Calculated properties

In experiments on CuInS2 (I-42d) at ambient pressure, the volume is 21.04 Å³/atom (diffraction). Calculations on roquesite (CuInS2) (3 GPa) with r²SCAN yield a volume of 20.4 Å³ per atom.

With PET-OMat-S (machine-learned potential), we obtain for rhombohedral MgGe2 (space group R-3m) a Hill-averaged shear modulus G_H of 27.81 GPa, a Young's modulus (Voigt–Reuss–Hill average) of 69.83 GPa, a stiffness matrix element C11 of 89.29 GPa, a stiffness matrix element C12 of 21.17 GPa, a stiffness matrix element C13 of 31.83 GPa and a stiffness matrix element C33 of 80.48 GPa.

Calculations on tetragonal RbCo2Se2 (space group I4/mmm) with PBEsol+SOC yield a magnetic moment of 0.35 μB/atom.

With GGA-PBEsol, we obtain for TiSe (space group P-6m2) a N(E) within ~0.2 eV of E_F of 0.214 states/eV per atom, an average v_F of 2.294 10⁵ m/s, a Hill-averaged shear modulus G_H of 90.72 GPa, a Young's modulus (Voigt–Reuss–Hill average) of 220.7 GPa, a stiffness matrix element C11 of 200.2 GPa and a stiffness matrix element C12 of 71.03 GPa.

With PET-MAD-S 1.6 (machine-learned potential), we obtain for tetragonal Cu4Zn5 (space group I4/mmm) ((001) in-plane biaxial strain of +1%) (remark: doubtful: it relaxed to a cell whose proportions differ from the given one's by over 8%) a volume of 12.7 Å³ per atom.

Calculations on rhombohedral PtCu3Al3 (space group R3m) with PET-MAD-S 1.6 (machine-learned potential) yield a lowest Γ-point phonon frequency excluding acoustic modes (imaginary reported as negative) of 56.44 cm-1.

Calculations on wurtzite-stannite Cu2HgGeS4 (space group Pmn21) (8 GPa) with HSE yield a longest Ge bond length in the first coordination shell of 2.192 angstrom and a relative volume change of -8.660 %.

Calculations on C6Cl2Sb2S4 (space group P21/c) with r²SCAN+D3(BJ)-ATM yield a calculated energy band gap of 0.00 eV.